Simulation summary

According to DFT-PBEsol, K on the Sr site in cotunnite-type strontium hydride (#62) (1 out of 8) has a lattice constant a of 5.998 Å, a lattice constant b of 3.982 Å, a lattice constant c of 7.105 Å, a mean distance from the doped site to its 9 nearest neighbours of 2.774 Å and a change in volume per atom of -1.089 %. At the DFT-PBE level, Cr substituting for W in W (Im-3m) (1 in 32) shows a density of states within about 0.4 eV of the Fermi level of 0.489 states/eV per atom. According to PBE+D4, a sheet of SbGaSe2Te (R3m) (3 layers) (remark: doubtful) has a work function of 4.24 eV. According to DFT-PBE, the (111) surface plane of L12 ZrIr3 (thickness t = 4.6 Å) has a mean distance to the nearest neighbour of 2.688 Å, a distance between the film's outermost nuclei of 2.425 Å and a shortest distance between two atoms of 2.676 Å. According to DFT-PBE, a thin film exposing the (100) face of Ni2Ag3 (thickness: approx. 8 Å) has a largest spin moment on one atom of 0.308 μB. According to PBE+D3(BJ), NbSeTe (#164) has an energy of formation of -0.64 eV per atom. According to PBE+D4, a sheet of Sb2SeTe2 (R3m) (1 layer) (remark: doubtful) has an electron affinity of 4.55 eV. At the DFT-PBE level, Nb3AlCN3 (#25) shows a density of states within about 0.4 eV of the Fermi level of 0.348 states/eV per atom. At the MACE-MPA-0 (machine-learned potential) level, As substituting for Te in zinc-blende CdTe (F-43m) (1 in 16) shows a substitution energy of 0.80 eV. At the DFT (LDA) level, the (001) surface plane of MnP-type platinum silicide (thickness t = 12.0 Å) shows a work function of 4.93 eV. In the lab, PtSi (Pnma) shows a work function of 5.4 eV (300 K). At the rigid-ion Morse (force field) level, the (110) surface plane of SnGeO4 (#109) (thickness t = 9.2 Å) shows a surface energy of 1.96 J/m². According to RPBE, the (11-20) surface plane of Hg2SSe (#156) (thickness t = 8.5 Å) has a theoretical band gap of 0.99 eV. At the DFT-PBE level, monteponite (cadmium(II) oxide) shows a volume of 13.7 Å³ per atom. Experiment gives it a volume of 12.94 Å³/atom (diffraction). According to DFT (LDA), the (001) surface plane of trirutile-type lithium hexafluorotitanate (thickness t = 8.9 Å) has a theoretical band gap of 4.69 eV. At the DFT-PBEsol level, the (010) surface plane of TaNbAsP (#44) (thickness t = 5.1 Å) (remark: doubtful: it includes the strain energy of another functional's geometry) shows a surface energy of 2.89 J/m². According to DFT-PBEsol, NiAl3 (P-6m2) has a lattice constant a of 2.819 Å and a lattice constant c of 8.250 Å.